* La3Ir2C2I2 (Immm): r2SCAN+rVV10 largest principal value of the plasma frequency tensor 6.12 eV, difference between the maximum and minimum plasma frequencies 5.36 eV
* cubic Hf2TcPd (#225): PBEsol theoretical electronic band gap 0.0 eV
* cubic Ru2CdTe (#225): r2SCAN net magnetic moment μ 0.0 μ_B/atom
* tetragonal Ca3MgCd4Zn2 (#127): PBEsol mass density 5.30 g/cc, DOS at the Fermi level 0.52 per eV per atom
* cubic HgF2: r2SCAN mass density 9.28 g/cc, E_hull (compound itself excluded from the hull) -220 meV atom⁻¹, cohesive energy 2.35 eV per atom [expt.: cohesive energy 2.25 eV per atom (heats of formation)]
* cubic ScAu2Zn (#225): r2SCAN V/N 17 Å3/atom
* tetragonal Rb2WCl6 (#139): r2SCAN+rVV10 enthalpy of formation -1.7 eV per atom [expt.: Rb2WCl6 (Fm-3m): formation enthalpy -1430 kJ/mol (298 K, combustion calorimetry)]
* SnBrF (Cmce): r2SCAN+rVV10 (remark: without LO-TO splitting) maximum zone-center phonon frequency (no LO-TO splitting) 404 cm^-1
* rock-salt YTe: r2SCAN+rVV10 V/N 29 Å3/atom [expt.: volume 28.57 Å³/atom (diffraction)]
* tetragonal Ti2IrCuSn2 (#122): r2SCAN theoretical smallest direct band-gap energy Eg,dir 0.51 eV
* tetragonal Zr2Pt2GaBi (#115): r2SCAN V/N 21 Å3/atom
* tetragonal TiFeCoAl (#129): PBEsol V/N 12 Å3/atom
* anatase-type IrO2: r2SCAN mass density 10.30 g/cc, E_hull (compound itself excluded from the hull) 318 meV atom⁻¹, cohesive energy 4.90 eV per atom, DOS at the Fermi level 0.58 per eV per atom [expt.: IrO2 (tetragonal, P42/mnm): density 11.7 g/cm³ (298 K), cohesive energy 4.6736 eV per atom (0 K)]
* tetragonal CoSi3P4 (#121): a learned potential, at 300 K with vibrations, on a structure that the potential relaxed and DFT didn't MLIP atomic volume at room temperature with phonon contributions 17.29 Å3/atom
* LiBeB3N4 (R3m): PBE V/N 10 Å3/atom
* monoclinic CrMn2P12 (#15): r2SCAN mass density 4.19 g/cc, E_hull (compound itself excluded from the hull) 70 meV atom⁻¹, cohesive energy 3.64 eV per atom
* orthorhombic SrCaAu2Bi (#38): r2SCAN net magnetic moment μ 0.0 μ_B/atom
* K2CdSn (Cmcm), temperature: 300, doping: 20: r2SCAN's bands with HSE06's correction to the gap (without spin-orbit coupling) theoretical bandgap used in the calculation (negative if the bands overlap) 0.27 eV
* C15 TiFe2 (#227): r2SCAN net magnetic moment μ 1.1 μ_B/atom
* monoclinic K3AcI6 (#5): r2SCAN+rVV10 V/N 49 Å3/atom
* BeF2 (I-43m): r2SCAN electronic dielectric constant 1.54
* K2PtBr4 (P4/mmm): r2SCAN mass density 4.13 g/cc, E_hull (compound itself excluded from the hull) 12 meV atom⁻¹, cohesive energy 3.12 eV per atom
* LiCaSb (P4/nmm): r2SCAN+rVV10 theoretical smallest direct band-gap energy Eg,dir 1.15 eV
* orthorhombic TaNCl2 (#44): r2SCAN+rVV10 mass density 5.34 g/cc, E_hull (compound itself excluded from the hull) 439 meV atom⁻¹, cohesive energy 5.02 eV per atom
* monoclinic ordered BiI0.5Cl0.5 (#12): r2SCAN+rVV10 mass density 6.73 g/cc, E_hull (compound itself excluded from the hull) 20 meV atom⁻¹, cohesive energy 2.52 eV per atom
* KAuCdPo2 (I-4m2): r2SCAN+rVV10 net magnetic moment μ 0.0 μ_B/atom
* rhombohedral SrTaN2 (#166): PBEsol average linear CTE at room temperature from full quasi-harmonic PBEsol calculations 10.7 10⁻⁶/K, PBEsol percentage of the other modes' thermal expansion cancelled at room temperature by phonons that stiffen on expansion 0.0 %
* monoclinic MoO2Br2 (#9): r2SCAN+rVV10 VB1–VB2 splitting at the VBM 0.10 eV, minimum energy separation to the next conduction band for states near the CBM 0.09 eV, smallest energy separation to the next band among states near the valence band maximum 0.02 eV, magnitude of the exchange splitting of the conduction band edge 0.00 eV, energy separation between the VBM and the opposite-spin valence band edge 0.00 eV, average in-plane mh* 1.40 m_e
* orthorhombic Li2TeO3 (#36): r2SCAN+rVV10 enthalpy of formation -1.7 eV per atom
* cubic LiMgPdSn (#216): r2SCAN mass density 6.32 g/cc, E_hull (compound itself excluded from the hull) -35 meV atom⁻¹, cohesive energy 3.26 eV per atom, DOS at the Fermi level 0.26 per eV per atom
* hexagonal Zr2TlC (#194): r2SCAN Drude plasma frequency calculated with r2SCAN 3.88 eV, 300 K resistivity of 8-nm-wide square nanowires calculated with the r²SCAN functional 22.3 μΩ cm, phonon contribution to the resistivity at 77 K (Ziman formula, r2SCAN meta-GGA) 2.15 μΩ cm, temperature coefficient of the phonon-limited resistivity at room temperature in r2SCAN 0.39 % per K, Drude mean free time of electrons at room temperature from the r2SCAN functional 21.5 fs, resistivity anisotropy ρ_max/ρ_min (r2SCAN) 6.27
* rhombohedral NaSc3Bi2Te2 (#166): PBEsol electrical resistivity at 300 K 44 μΩ cm